1. orthorhombic hafnium(IV) nitride in Pnma: r2SCAN+SOC calculated direct gap Eg,dir 1.370 eV; vs measured: Hf3N4 (I-43d): band gap 2.05 eV (soft X-ray absorption and emission spectroscopy)